SrGe7N10 (space group Pc) / r2SCAN+rVV10 / calculated energy band gap: 2.81 eV
Hg2ZnTe3 (space group Cc) / r2SCANh / calculated energy band gap: 0.66 eV
CaNb2O4 (space group Pmma) / hybrid DFT (HSE06) / calculated energy band gap: 1.96 eV
BiInSe3 (space group Cmc2_1) / hybrid DFT (HSE06) / calculated energy band gap: 1.30 eV [experiment: BiInSe3 (alloy, R-3m): band gap = 0.85 eV (film, optical)]
monoclinic La2Ti2O7 / hybrid DFT (HSE06) / calculated energy band gap: 4.48 eV [experiment: band gap = 3.8 eV (monoclinic perovskite)]
K2Cu2ThSe4 (space group C2/m) / hybrid DFT (HSE06) / calculated energy band gap: 1.61 eV
Cu3SbTe4 (space group I-42m) / hybrid DFT (HSE06) / calculated energy band gap: 0.00 eV
Ce2Ni4AlSi3 (space group P-4m2) / DFT (r2SCAN) / calculated energy band gap: 0.00 eV
NbV3O8 (space group Cm) / hybrid DFT (HSE06) / calculated energy band gap: 2.37 eV
Cd2ZnSe2S (space group Cmc2_1) / hybrid DFT (HSE06) / calculated energy band gap: 2.03 eV
Hg2CdO2(SeO4) (space group P-1) / hybrid DFT (HSE06) / calculated energy band gap: 2.65 eV
CaSc2O4 (space group Cmcm) / hybrid DFT (HSE06) / calculated energy band gap: 4.49 eV
Ba16Zr3Ti12WO48 (space group R3m) / hybrid DFT (HSE06) / calculated energy band gap: 0.12 eV
Co3Sn2 (space group R-3m) / DFT (r2SCAN) / calculated energy band gap: 0.00 eV
TeSe5 (space group C2) / hybrid DFT (HSE06) / calculated energy band gap: 1.37 eV
Ag2ZnSiSeS3 (space group Cm) / r2SCAN+rVV10 / calculated energy band gap: 1.37 eV
Pb2Te5 (space group P1) / hybrid DFT (HSE06) / calculated energy band gap: 0.23 eV
LaAuO3 (space group Pbcm) / hybrid DFT (HSE06) / calculated energy band gap: 3.51 eV
Fe4Ni15As (space group P4/mmm) / DFT (r2SCAN) / calculated energy band gap: 0.00 eV
HfZr27Ti26C54 (space group P-1) / DFT (r2SCAN) / calculated energy band gap: 0.00 eV
α-CaF2 / hybrid DFT (HSE06) / calculated energy band gap: 9.45 eV [experiment: band gap = 12.6 eV]
Ag3AsSe3 (space group R3c) / DD-RSH-CAM with spin-orbit coupling / calculated energy band gap: 1.45 eV
BiCuS (space group P1) / DFT (r2SCAN) / calculated energy band gap: 0.00 eV
Rb2TiTeO6 (space group R3) / hybrid DFT (HSE06) / calculated energy band gap: 4.00 eV
BaPt2P3 (space group P2_1/c) / DFT (r2SCAN) / calculated energy band gap: 0.18 eV
fluorite-type CuAl2 (space group Fm-3m) / DFT (r2SCAN) / calculated energy band gap: 0.00 eV [experiment: CuAl2 (CuAl2 type, I4/mcm): band gap = 0 eV (a metal, no gap)]
Mn2NbS6 (space group R-3) / hybrid DFT (HSE06) / calculated energy band gap: 0.00 eV
NaNdW2O8 (space group I-4) / hybrid DFT (HSE06) (remark: 4f levels left out) / calculated energy band gap: 5.64 eV
ScAsO3 (space group P21/m) / DFT (r2SCAN) / calculated energy band gap: 4.27 eV
wurtzite GaN (space group P6_3mc) / DD-RSH-CAM with spin-orbit coupling / calculated energy band gap: 3.63 eV [experiment: band gap = 3.42 eV (direct)]
Ag2ZnSiTe4 (space group I-42m) / DD-r2SCANH with spin-orbit coupling / calculated energy band gap: 0.80 eV
WMoNiP3 (space group C2/m) / DFT (r2SCAN) / calculated energy band gap: 0.00 eV